Computed values

rev-vdW-DF2 run on hexagonal TaMoS₄ (P6̄m2, no. 187), arsenic-for-sulfur substitution (As_S) (next to 3 Ta), 1 in 16 finished: lattice constant a = 3.239 angstrom, c = 12.37 angstrom, mean dopant–neighbour distance over the 3 closest atoms = 2.647 angstrom, ΔV/V (per-atom volumes) = 0.483 %
rev-vdW-DF2 run on 3R graphite (carbon), substitutional nitrogen dopant (N_C), under -0.75% of biaxial strain in the (0001) plane, 1.56% N finished: lattice constant a = 2.447 angstrom, c = 9.936 angstrom, mean dopant–neighbour distance over the 3 closest atoms = 1.400 angstrom, ΔV/V (per-atom volumes) = -0.243 %
GGA-PBEsol run on GeAsSe, gallium-for-germanium substitution (Ga_Ge) (site 1 of 2) in a sheet, 25% Ga (remark: doubtful) finished: electron work function = 5.55 eV
GGA-PBEsol run on matlockite (PbFCl) (P4/nmm), (100) surface, 10.2 Å film finished: theoretical bandgap = 3.45 eV; vs expt.: bulk PbFCl (P4/nmm): band gap = 5.2 eV (single crystal, reflection spectroscopy)
GGA-PBE run on HfZrO4 (I-4m2), (100) surface, 8.0 Å film finished: theoretical minimum vertical band gap = 4.277 eV
GGA-PBE run on ilmenite NiTiO3 (R-3), Ga substituting for Ni, 1 in 8 finished: cell spin magnetic moment = 13 μ_B, highest spin moment of any atom = 1.460 μ_B
r²SCAN+D3(BJ) run on Mg3H4O5 (P-3m1), Li substituting for Mg (site 1 of 2), 1 in 12 finished: cell spin magnetic moment = 1.001 μ_B, highest spin moment of any atom = 0.252 μ_B
DFT-LDA run on tetragonal CdHgS₂ (P4̄m2, no. 115) (remark: doubtful: it includes the strain energy of another functional's geometry) finished: enthalpy of mixing ΔH_mix from the F4̄3m end members HgS and CdS = 3.948 meV per atom
GGA-PBEsol run on trigonal Pt₂Si₃C₃Sn₂ (P3m1, no. 156), nitrogen-for-carbon substitution (N_C) (next to 1 Si), 1 in 12 finished: substitutional energy = -2.74 eV
GGA-PBE run on trigonal Sn₃SiGe₄ (P3m1, no. 156), antimony-for-germanium substitution (Sb_Ge) (next to 1 Ge and 3 Si), 6.25% Sb (remark: doubtful) finished: cell spin magnetic moment = 0.000 μ_B, highest spin moment of any atom = 0.000 μ_B
GGA-PBEsol run on (112̄0) trigonal Ge₅SiC₂ surface (P3m1, no. 156), 3.6 Å film finished: E_surf = 0.59 J/m²
PBE+D3(BJ) run on orthorhombic Zr₂TiSnN₄Cl₄ (Fmm2, no. 42), two-dimensional structure, 3 layers (remark: doubtful) finished: electron affinity (EA) = 5.30 eV